Q: What does r²SCAN+rVV10 give for AgCo2Se4 (C2/m)?
A: The density ρ is 7.35 g/cm³, the ΔE vs. competing phases is 40 meV/atom, the cohesive energy of the solid is 3.69 eV per atom and the electronic DOS g(E_F) is 0.03 per eV per atom.

Q: What does r2SCAN meta-GGA give for MnFe3BAs2 (P42/m)?
A: The calculated band gap is 0.00 eV.

Q: What does r²SCAN, against HSE06's band edges give for a vacancy on the O sublattice in monoclinic lithium zirconium oxide (C2/c)?
A: The oxygen vacancy donor level below the conduction band minimum is 0.88 eV, the acceptor transition level relative to the valence band maximum is 5.42 eV and the depth of the defect's deepest level from the nearer band edge is 1.73 eV.

Task: estimate the r2SCAN meta-GGA result for Ag2Nb3AsS6 (Amm2).
Answer: volume 19.2 Å3/atom

Q: What does r²SCAN+rVV10 give for Sr2MgCdSb2Te (R3m)?
A: The ΔH_f is -1.15 eV per atom.

Task: estimate the HSEsol result for Cu16CdBe7SnSi7Te32 (P-42m).
Answer: calculated band gap 0.75 eV

Task: estimate the r2SCAN meta-GGA result for Rh3Pt4As4P10 (P21/c).
Answer: volume 16.1 Å3/atom

Task: estimate the r2SCAN meta-GGA result for the (10-2) face of Ca4Cd3ZnHf8O24 (Pm).
Answer: surface energy σ 1.39 J m⁻²

Q: What does r2SCAN meta-GGA give for Ca7La4Ge6 (C2/m)?
A: The ΔH_f is -0.71 eV per atom.

Task: estimate the r2SCAN meta-GGA result for BaCaLa6Cu4N8 (Amm2).
Answer: surface energy of the most stable facet and termination 0.55 J m⁻² and work function ϕ of the energetically favoured termination of the easiest-to-form crystal face 1.51 eV

Q: What does r2SCAN meta-GGA give for NaZn2BeGaSe5 (P212121)?
A: The shear modulus G is 29 GPa and the E-modulus is 73 GPa.

Task: estimate the r2SCAN meta-GGA result for the (101) face of orthorhombic nickel monogermanide (no spin).
Answer: surface energy σ 1.50 J m⁻²

Task: estimate the r2SCAN meta-GGA result for Ti2FeRh (Fm-3m).
Answer: bulk elastic modulus 169 GPa

Q: What does r2SCAN meta-GGA give for Ti3N2 (Cmcm)?
A: The ΔH_f is -1.62 eV per atom.

Task: estimate the r2SCAN meta-GGA result for the (001) face of Ho15Ga29Sb (Cm).
Answer: non-dissociative H2 adsorption energy with the r2SCAN functional -0.23 eV

Q: What does r2SCAN meta-GGA give for W4Co4B3C (Pm)?
A: The ΔH_f is -0.21 eV per atom.

Q: What does r²SCAN+rVV10 give for Mg4SbTe2I (I-42m)?
A: The bulk elastic modulus is 33 GPa.

Q: What does r2SCAN meta-GGA give for CaCuN (Pmmm)?
A: The density ρ is 4.28 g/cm³ and the cohesive energy of the solid is 4.22 eV per atom.

Q: What does the study of adsorption in the RPA (on RPBE's orbitals and structures) give for the (101) face of Pt3Ga2GeSi3 (Imm2) (sites: 2)?
A: The RPA energy of H at the top site relative to its most stable non-top site is -0.28 eV and the E_top − E_other for CO (RPA, most favorable other site) is -0.11 eV.

Q: What does PET-MAD, on structures that it relaxed and DFT didn't give for the (131) face of YNiGe2 (Cmcm) (remark: on (131), next to Ni)?
A: The activation energy for H2* dissociation (ML potential energies and geometries) is 0.30 eV and the MLIP transition-state energy for H2 dissociation on MLIP-relaxed structures is -0.26 eV.

Task: estimate the r2SCAN meta-GGA result for the (112) face of VW4 (I4/mmm).
Answer: WF 4.41 eV

Task: estimate the r2SCAN meta-GGA result for spinel MgRh2O4 (no spin).
Answer: volume 11.2 Å3/atom
In experiments on MgRh2O4 (Fd-3m), the volume is 11.08 Å³/atom (diffraction).

Task: estimate the r²SCAN+U result for Cu3Ta4O12 (Im-3).
Answer: calculated band gap 0.00 eV

Task: estimate the GGA-PBEsol result for BaB3P5 (P-421m).
Answer: volume 16.2 Å3/atom

Task: estimate the r2SCAN meta-GGA result for the (210) surface of Co2HfAl (Fm-3m).
Answer: WF 3.97 eV

Task: estimate the r²SCAN+rVV10 result for La27AcAs26 (Pm-3m) (no spin).
Answer: volume 26.2 Å3/atom

Task: estimate the r2SCAN meta-GGA result for Ba2La2Si2O9 (P21/c).
Answer: net spin moment 0.00 μB per atom

Task: estimate the r²SCAN+rVV10 result for Sr2CdTeO6 (P21/c).
Answer: ΔH_f -2.25 eV per atom

Task: estimate the r2SCAN meta-GGA result for Er3Zn4Si4 (Immm) (remark: 4f moments left out).
Answer: net spin moment 0.00 μB per atom

Q: What does HSE06 hybrid DFT give for titanium(IV) oxide-OI?
A: The calculated direct band gap is 3.62 eV.
Experimentally, it has a band gap of 3.2 eV (brookite).

Task: estimate the r²SCAN (on a learned potential's structures, which DFT didn't relax again where its forces were small, with any size correction from that potential's own relaxations) result for langasite-type barium niobium gallium silicate (ion: H, by: interstitial, directions: 1).
Answer: interstitial H migration barrier along the lowest-energy path 0.37 eV

Task: estimate the r2SCAN meta-GGA result for LuMg2 (P4/nmm).
Answer: density ρ 5.00 g/cm³, ΔE vs. competing phases 17 meV/atom, cohesive energy of the solid 2.62 eV per atom and electronic DOS g(E_F) 0.46 per eV per atom